First-principles data

- Zr2Co2Hf3Si5 (Pmm2, No. 25): GGA-PBEsol formation energy -0.32 eV per atom
- BaKP (F-43m, No. 216): DFT-LDA elastic constant C44 9.11 GPa, Poisson's ratio (Hill average) 0.329, longitudinal speed of sound in a polycrystal 3.836 km/s, transverse speed of sound in a polycrystal 1.938 km/s, elastic Debye temperature 199.3 K
- Ta10Si6C (P-31m, No. 162): PET-OMat-S (machine-learned potential) formation energy -0.61 eV per atom
- NbMnGa (I4mm): AM05+SOC density of states within about 0.2 eV of the Fermi level 1.156 states/eV per atom, largest spin moment on one atom 0.072 μB, largest orbital moment on one atom, in size 0.003 μB
- PtSnTiS6 (P3m1, No. 156): MS0 mean electron effective mass 0.96 electron masses
- Zr5S8 (R-3m, No. 166): GFN1-xTB (tight binding) (remark: doubtful: it relaxed to a cell whose proportions differ from the given one's by over 8%) bulk modulus 44 GPa
- Al3NiFe2U3 (P-62m, No. 189): GGA-PBEsol (remark: doubtful) volume 16.1 Å³ per atom
- Ti2CuSb3 (P-4m2, No. 115), constrained to the CuTa2Sb3 lattice: GGA-PBEsol elastic constant C33 170.1 GPa, elastic constant C44 52.21 GPa, Poisson's ratio (Hill average) 0.262, longitudinal speed of sound in a polycrystal 4.901 km/s, transverse speed of sound in a polycrystal 2.782 km/s, elastic Debye temperature 343.6 K
- CrInCs2Cl6 (Fm-3m, No. 225): GGA-PBEsol (remark: not the ground state) volume 28.9 Å³ per atom
- GaAlAg6Sr4 (Fmm2, No. 42): HSE06 hybrid DFT volume 27.1 Å³ per atom
- Ni4Pt3Mn (P4/mmm, No. 123), biaxially strained by +1% in the (001) plane: DFT-LDA (remark: not the ground state) theoretical band gap 0.00 eV
- zinc selenide: GW (G0W0@PBEsol) theoretical smallest direct gap 2.356 eV [experiment: band gap = 2.69 eV (direct)]
- Ba3Ge4 (Cmmm): PET-MAD-S 1.6 (machine-learned potential) volume 31.3 Å³ per atom [experiment: volume = 31.12 Å³/atom (diffraction)]
- Al2PdCaGe (I4mm, No. 107): SevenNet-0 (machine-learned potential) (remark: without LO-TO splitting) highest zone-center phonon frequency 281 cm⁻¹
- AlHgCsCl6 (P312, No. 149): G0W0+BSE binding energy of the lowest direct exciton 1.413 eV, energy of the lowest bright exciton 4.319 eV, refractive index at 589 nm with excitons 1.704
- Co3Ti4Nb2 (P-3m1, No. 164): MS-PBEl theoretical band gap 0.00 eV
- NiAgBi4 (P4/mmm): SevenNet-l3i5 (machine-learned potential) (remark: without LO-TO splitting) highest zone-center phonon frequency 96 cm⁻¹
- CrVCaB6 (Imm2, No. 44), (001)-plane biaxial strain: +1.6%, cell clamped out of plane: r2SCAN meta-GGA mean distance to the nearest neighbour 1.977 Å, shortest distance from V to its first shell of neighbours 2.180 Å, longest distance from V to its first shell of neighbours 2.258 Å
- MoHf4Ge3 (I4/mcm, No. 140): PET-MAD-S 1.6 (machine-learned potential) shear modulus (Hill average) 65.94 GPa, Young's modulus (Hill average) 171.3 GPa, elastic constant C11 267.8 GPa, elastic constant C12 99.93 GPa, elastic constant C13 70.17 GPa, elastic constant C33 265.3 GPa
- Mo4ZrHfO16 (Pm, No. 6), biaxially strained by +1.6% in the (001) plane: GGA-PBEsol volume 18.3 Å³ per atom
- GaAu2 (Fm-3m, No. 225): OFR2 volume 18.4 Å³ per atom [experiment: GaAu2 (Cmc21): volume = 16.81 Å³/atom (diffraction)]
- GeBi2Te4 (R-3m, No. 166), biaxially strained by +1% in the (10-10) plane: HSE06 hybrid DFT mean electron effective mass 0.12 electron masses
- GaInPSb (P2221, No. 17), biaxially strained by +2% in the (001) plane: r2SCAN meta-GGA longest distance from Sb to its first shell of neighbours 2.777 Å, strain normal to the (001) plane -1.894 %
- LaAlP2O6 (R-3m): GGA-PBEsol volume 11.4 Å³ per atom
- Al6W2Ti (C222, No. 21), pressure: 12 GPa: HSE06 hybrid DFT density of states within about 0.2 eV of the Fermi level 0.482 states/eV per atom
- GaNi6Mn (P-6m2, No. 187): HISS net magnetic moment 1.06 μB per atom
- CdMgSe2 (P-4m2, No. 115), constrained to the MgCdS2 lattice: MS0 mean electron effective mass 0.19 electron masses
- AgCu2La8 (C2/m, No. 12), biaxially strained by -2.4% in the (010) plane: DFT-LDA density of states within about 0.4 eV of the Fermi level 1.153 states/eV per atom
- Pt5Mo3 (Pbam, No. 55): r2SCAN meta-GGA volume 15.2 Å³ per atom
- Al6CuRh (P-6m2, No. 187): r2SCAN meta-GGA density of states within about 0.2 eV of the Fermi level 0.319 states/eV per atom
- Mo5Nb2 (I4/mmm, No. 139): PBEsol+DMFT theoretical band gap 0.00 eV
- ZnCaSr4 (P4/mmm, No. 123), biaxially strained by -3.6% in the (001) plane: r2SCAN+SOC volume 42.5 Å³ per atom